TaPtAs₂Br₂ (space group Pm)
functional: PBE+D3(BJ)
cell volume per atom: 22.3 Å^3/atom

Ti2AlSi2Ge (space group C2)
functional: PET-OMat-S (machine-learned potential)
cell volume per atom: 15.2 Å^3/atom

c-silicon
functional: DFT-PBEsol
cell volume per atom: 20.1 Å^3/atom
experiment: volume 20.02 Å³/atom (298 K, diffraction)

InAlN₂ (space group P3m1)
functional: PET-OMAD-S (machine-learned potential)
cell volume per atom: 12.9 Å^3/atom

CsCl-type cesium hydride
functional: DFT-PBE
cell volume per atom: 28.5 Å^3/atom
experiment: CsH (Fm-3m): volume 32.40 Å³/atom (diffraction)

Sn₃Si₈Ge (space group P31m)
functional: DFT-PBEsol
cell volume per atom: 23.5 Å^3/atom

B₂SbP (space group P4̄m2)
functional: PET-OMAD-S+D3(BJ) (machine-learned potential)
cell volume per atom: 14.0 Å^3/atom

Cd₃PbS₂Se₂ (space group I4/mmm)
functional: DFT (r2SCAN)
cell volume per atom: 23.3 Å^3/atom